## alpha-quartz SiO2
r2SCAN results
remark: doubtful: it includes the strain energy of another functional's geometry
formation energy: -3.1 eV per atom
experiment: formation enthalpy -910.6 kJ/mol (298.15 K, CODATA key value)

## L12 YAl3
optB88-vdW results
formation energy: -0.5 eV per atom
experiment: YAl3 (P63/mmc): formation enthalpy -186 kJ/mol (give or take 0.019, at 298 K, by high-temperature Calvet calorimetry)

## Br1 Fe1 P1 Rb1 in Cc
LDA results
remark: doubtful: it includes the strain energy of another functional's geometry
formation energy: -0.6 eV per atom

## Ca1 Nb1 O6 Pb1 Sn1 in F-43m
SevenNet-0 (machine-learned potential) results
formation energy: -2.0 eV per atom

## RuCu2Al3 in Fmm2
MACE-MPA-0 (machine-learned potential) results
formation energy: -0.2 eV per atom

## As4 Ga1 In3 in P-43m
PET-OMAD-S (machine-learned potential) results
formation energy: -0.2 eV per atom

## Pb3 S2 Te1 in P-3m1
PBEsol results
remark: doubtful: it includes the strain energy of another functional's geometry
formation energy: -0.5 eV per atom

## Co1 Ni1 Pt2 in Cmmm
PBEsol results
remark: not the ground state
formation energy: -0.1 eV per atom

## BaMnAu2 in P4/mmm
PBEsol results
formation energy: -0.1 eV per atom

## Al1 In4 Sb5 in R3m
MACE-MPA-0 (machine-learned potential) results
formation energy: -0.1 eV per atom

## Ca1 Mn2 Te3 in P-3m1
r2SCAN results
remark: not the ground state
formation energy: -1.0 eV per atom

## C1 Hf2 Se2 in I4/mmm
r2SCAN+D3(BJ) results
formation energy: -0.9 eV per atom

## In2Ga2SSe3 in P3m1
r2SCAN+D3(BJ)-ATM results
formation energy: -0.7 eV per atom

## Ga2 In1 O6 Sc1 in P-3m1
LAK results
remark: doubtful: it includes the strain energy of another functional's geometry
formation energy: -2.6 eV per atom

## C1 N2 Zr4 in I4/mmm
LDA results
remark: doubtful: it includes the strain energy of another functional's geometry
formation energy: -1.7 eV per atom

## GeO2 in C2/c
PBE+D3(BJ) results
formation energy: -1.5 eV per atom
experiment: GeO2 (phase not stated): formation enthalpy -580 kJ/mol (298 K)

## W8CoCuSi2 in P422
PBEsol results
formation energy: 0.0 eV per atom

## Al2 Lu1 O6 Y1 in R3
MACE-MPA-0 (machine-learned potential) results
formation energy: -3.3 eV per atom

## In5Al2PAs6 in Imm2
LDA results
remark: doubtful: it includes the strain energy of another functional's geometry
formation energy: -0.3 eV per atom

## Fe1 H1 Se2 in P-1
r2SCAN results
remark: doubtful: it includes the strain energy of another functional's geometry
formation energy: 0.0 eV per atom

## Al4 Ga1 In3 O12 in R3
LDA results
remark: doubtful: it includes the strain energy of another functional's geometry
formation energy: -2.8 eV per atom

## Fe9 Ni1 Pt2 in P4/mmm
r2SCAN results
remark: doubtful: it includes the strain energy of another functional's geometry
formation energy: -0.1 eV per atom

## Pb2HgS2Se in P3m1
PBEsol results
formation energy: -0.4 eV per atom

## As3 Hg1 K1 O6 in R3
MACE-MPA-0 (machine-learned potential) results
formation energy: -1.3 eV per atom

## Ba2CaMoO6 in Fm-3m
LDA results
formation energy: -3.2 eV per atom

## Co3 Ni2 Si10 in C2/m
LDA results
formation energy: -0.6 eV per atom

## As1 Li1 Na2 O4 in P-6m2
revPBE results
formation energy: -1.1 eV per atom

## Cd1 O2 Zn1 in P3m1
MACE-MPA-0+D3(BJ) (machine-learned potential) results
formation energy: -1.3 eV per atom

## Cd3SnTe4 in Imma
PET-OMAD-S (machine-learned potential) results
formation energy: -0.3 eV per atom

## C1 Ga4 in R-3m
r2SCAN results
formation energy: 0.2 eV per atom

## Co2 Ni1 Ru1 Si8 in P2/m
MACE-MPA-0 (machine-learned potential) results
formation energy: -0.4 eV per atom

## Mg1 O3 Ti1 in I4/mcm
LDA results
formation energy: -3.1 eV per atom
experiment: Mg1 O3 Ti1 (R-3): formation enthalpy -1571.8 kJ/mol (298 K)